[DFT (PBE)] LuIn2GaO6 (P-6m2), on the lattice of ScIn2GaO6: C33 = 270.1 GPa, C44 = 60.83 GPa, VRH Poisson's ratio = 0.362, polycrystalline longitudinal elastic wave velocity v_l = 5.910 km s⁻¹, transverse sound velocity v_t of the polycrystalline aggregate = 2.750 km s⁻¹, Debye temperature (elastic) = 396.4 K
[PBE+D3(BJ)] hexagonal AlAsBN (No. 187): C33 = 37.13 GPa, C44 = 8.59 GPa, VRH Poisson's ratio = 0.260
[optB86b-vdW] Sc2InN3 (P-3m1): C33 = 375.8 GPa, C44 = 100.5 GPa, VRH Poisson's ratio = 0.242, polycrystalline longitudinal elastic wave velocity v_l = 7.888 km s⁻¹, transverse sound velocity v_t of the polycrystalline aggregate = 4.602 km s⁻¹, Debye temperature (elastic) = 667.1 K
[DFT (PBEsol)] BP (R-3m): C33 = 392.2 GPa, C44 = 136.9 GPa, VRH Poisson's ratio = 0.140, Vickers hardness predicted by an empirical model = 23.32 GPa, polycrystalline longitudinal elastic wave velocity v_l = 11.21 km s⁻¹, transverse sound velocity v_t of the polycrystalline aggregate = 7.256 km s⁻¹ [experimental value: BP (F-43m): Poisson's ratio = 0.15 (polycrystal, derived from nanoindentation modulus and X-ray bulk modulus); BP (sphalerite (L.T.), F-43m): microindentation hardness = 37 GPa]
[r2SCAN meta-GGA] tetragonal CsKMgSe2 (No. 115): C33 = 47.81 GPa, C44 = 6.38 GPa, VRH Poisson's ratio = 0.350, polycrystalline longitudinal elastic wave velocity v_l = 3.304 km s⁻¹, transverse sound velocity v_t of the polycrystalline aggregate = 1.587 km s⁻¹, Debye temperature (elastic) = 163.5 K
[DFT (PBE)] tetragonal ordered Cd0.5Zn0.5Te (No. 115), cell parameters taken from HgZnTe2: C33 = 54.66 GPa, C44 = 23.27 GPa, VRH Poisson's ratio = 0.303, polycrystalline longitudinal elastic wave velocity v_l = 3.382 km s⁻¹, transverse sound velocity v_t of the polycrystalline aggregate = 1.800 km s⁻¹, Debye temperature (elastic) = 186.0 K
[DFT (PBEsol)] In2GaP3 (P3m1): C33 = 141.1 GPa, C44 = 32.33 GPa
[GFN1-xTB (tight binding)] hexagonal diamond (carbon): C33 = 1437 GPa, C44 = 444.9 GPa, VRH Poisson's ratio = 0.133, Vickers hardness predicted by an empirical model = 77.52 GPa, polycrystalline longitudinal elastic wave velocity v_l = 18.43 km s⁻¹, transverse sound velocity v_t of the polycrystalline aggregate = 11.98 km s⁻¹ [experimental value: C (cubic, Fd-3m): transverse speed of sound = 12.31 km/s (298 K, quasi-isotropic); C (diamond, Fd-3m): Poisson's ratio = 0.068 (from Voigt-averaged single-crystal constants), Vickers hardness = 7000 kgf/mm², longitudinal speed of sound = 18350 m/s (293 K)]
[r2SCAN meta-GGA] trigonal Al2As2BiGa (No. 156), cell parameters taken from GaAl2As2Sb: C33 = 140.0 GPa, C44 = 31.70 GPa, VRH Poisson's ratio = 0.277, polycrystalline longitudinal elastic wave velocity v_l = 4.688 km s⁻¹, transverse sound velocity v_t of the polycrystalline aggregate = 2.605 km s⁻¹, Debye temperature (elastic) = 295.4 K
[DFT-LDA] trigonal GeSSe (No. 164): C33 = 33.12 GPa, C44 = 10.38 GPa
[DFT-LDA] tetragonal CaO6PbSn2 (No. 123): C33 = 335.2 GPa, C44 = 73.71 GPa, VRH Poisson's ratio = 0.281, polycrystalline longitudinal elastic wave velocity v_l = 6.302 km s⁻¹, transverse sound velocity v_t of the polycrystalline aggregate = 3.477 km s⁻¹, Debye temperature (elastic) = 492.3 K
[DFT (PBE)] rhombohedral Bi2Pt2SrZr (No. 160): C33 = 64.58 GPa, C44 = 32.69 GPa
[DFT-LDA] hexagonal zinc telluride (No. 186): C33 = 109.1 GPa, C44 = 21.16 GPa
[DFT (PBEsol)] hexagonal BaPd5 (No. 191), cell parameters taken from CaPd5: C33 = 277.2 GPa, C44 = 65.08 GPa, VRH Poisson's ratio = 0.334, polycrystalline longitudinal elastic wave velocity v_l = 4.897 km s⁻¹, transverse sound velocity v_t of the polycrystalline aggregate = 2.446 km s⁻¹, Debye temperature (elastic) = 314.8 K
[DFT-LDA] hexagonal AgCdN (No. 187): C33 = 291.1 GPa, C44 = 15.97 GPa
[DFT (PBEsol)] trigonal CdSTe5Zn5 (No. 156): C33 = 101.2 GPa, C44 = 17.56 GPa, VRH Poisson's ratio = 0.316, polycrystalline longitudinal elastic wave velocity v_l = 3.739 km s⁻¹, transverse sound velocity v_t of the polycrystalline aggregate = 1.938 km s⁻¹, Debye temperature (elastic) = 214.3 K
[DFT (PBEsol)] trigonal Cu2InO4Sc (No. 164): C33 = 366.1 GPa, C44 = 18.57 GPa, VRH Poisson's ratio = 0.366, polycrystalline longitudinal elastic wave velocity v_l = 5.959 km s⁻¹, transverse sound velocity v_t of the polycrystalline aggregate = 2.739 km s⁻¹, Debye temperature (elastic) = 389.5 K
[r²SCAN+D4] H2CdO2 (P-3m1): C33 = 63.30 GPa, C44 = 21.01 GPa
[DFT (PBEsol)] trigonal AlBNP (No. 156), cell parameters taken from AlBNAs: C33 = 305.9 GPa, C44 = 77.49 GPa, VRH Poisson's ratio = 0.164, polycrystalline longitudinal elastic wave velocity v_l = 9.749 km s⁻¹, transverse sound velocity v_t of the polycrystalline aggregate = 6.181 km s⁻¹, Debye temperature (elastic) = 875.5 K
[DFT (PBEsol)] CaPbC2O6 (R-3): C33 = 73.32 GPa, C44 = 28.23 GPa, VRH Poisson's ratio = 0.346, polycrystalline longitudinal elastic wave velocity v_l = 4.883 km s⁻¹, transverse sound velocity v_t of the polycrystalline aggregate = 2.367 km s⁻¹, Debye temperature (elastic) = 334.0 K
[DFT (PBEsol)] hexagonal Pb2W (No. 180): C33 = 209.3 GPa, C44 = 37.02 GPa, VRH Poisson's ratio = 0.343, polycrystalline longitudinal elastic wave velocity v_l = 3.239 km s⁻¹, transverse sound velocity v_t of the polycrystalline aggregate = 1.582 km s⁻¹, Debye temperature (elastic) = 189.8 K
[rVV10] rock-salt ZrN (Fm-3m): C33 = 515.1 GPa, C44 = 112.9 GPa, VRH Poisson's ratio = 0.251, polycrystalline longitudinal elastic wave velocity v_l = 7.849 km s⁻¹, transverse sound velocity v_t of the polycrystalline aggregate = 4.527 km s⁻¹, Debye temperature (elastic) = 646.6 K [experimental value: C44 = 138 GPa (295 K, neutron scattering), Poisson's ratio = 0.26, Debye temperature = 515 K (B1, calorimetric, computed per mole of metal atoms only, low-temperature specific heat)]
[optB88-vdW] 1T-platinum(IV) selenide (No. 164) (remark: doubtful: it relaxed to a cell whose proportions differ from the given one's by over 8%): C33 = 30.73 GPa, C44 = 18.87 GPa [experimental value: PtSe2 (layered, P-3m1): C33 = 31.8 GPa (film, low-frequency Raman and coherent phonon spectroscopy)]
[DFT (PBE)] trigonal AlN3Sc2 (No. 164): C33 = 463.5 GPa, C44 = 133.6 GPa, VRH Poisson's ratio = 0.222, polycrystalline longitudinal elastic wave velocity v_l = 9.817 km s⁻¹, transverse sound velocity v_t of the polycrystalline aggregate = 5.866 km s⁻¹, Debye temperature (elastic) = 882.3 K
[DFT-LDA] trigonal lanthanum yttriate (No. 156): C33 = 165.7 GPa, C44 = 79.51 GPa, VRH Poisson's ratio = 0.361, polycrystalline longitudinal elastic wave velocity v_l = 5.651 km s⁻¹, transverse sound velocity v_t of the polycrystalline aggregate = 2.634 km s⁻¹, Debye temperature (elastic) = 363.4 K
[DFT (PBE)] RuCoSi4 (P4/mmm): C33 = 222.4 GPa, C44 = 88.28 GPa
[DFT (PBE)] tetragonal AgCsF2 (No. 123): C33 = 59.96 GPa, C44 = 7.96 GPa
[DFT-LDA] tetragonal Ca2O4S2TiZr (No. 107): C33 = 120.4 GPa, C44 = 29.24 GPa
[DFT (PBE)] α-quartz silicon dioxide (No. 154): C33 = 99.62 GPa, C44 = 58.08 GPa, VRH Poisson's ratio = 0.073, polycrystalline longitudinal elastic wave velocity v_l = 6.112 km s⁻¹, transverse sound velocity v_t of the polycrystalline aggregate = 4.149 km s⁻¹, Debye temperature (elastic) = 573.0 K [experimental value: C33 = 107.2 GPa (alpha quartz, single crystal), C44 = 58.1 GPa (at 303 K, by resonant ultrasound spectroscopy, on single crystals), Poisson's ratio = 0.084 (alpha quartz), longitudinal speed of sound = 5.8 km/s (quartz), transverse speed of sound = 4.09 km/s (295 K, Voigt-Reuss-Hill average of measured elastic constants), Debye temperature = 572 K (α, calorimetric, from low-temperature specific heat)]
[DFT (PBE)] tetragonal dibarium stannate (No. 139): C33 = 177.9 GPa, C44 = 42.96 GPa, VRH Poisson's ratio = 0.272, polycrystalline longitudinal elastic wave velocity v_l = 5.084 km s⁻¹, transverse sound velocity v_t of the polycrystalline aggregate = 2.845 km s⁻¹, Debye temperature (elastic) = 365.8 K
[DFT (PBEsol)] hexagonal B4NbTi (No. 191): C33 = 477.5 GPa, C44 = 264.6 GPa, VRH Poisson's ratio = 0.157, polycrystalline longitudinal elastic wave velocity v_l = 10.32 km s⁻¹, transverse sound velocity v_t of the polycrystalline aggregate = 6.584 km s⁻¹, Debye temperature (elastic) = 1047 K
[DFT (PBEsol)] tetragonal Br4Cl2Cs2Sn (No. 139): C33 = 16.92 GPa, C44 = 7.40 GPa, VRH Poisson's ratio = 0.263, polycrystalline longitudinal elastic wave velocity v_l = 2.122 km s⁻¹, transverse sound velocity v_t of the polycrystalline aggregate = 1.204 km s⁻¹, Debye temperature (elastic) = 123.2 K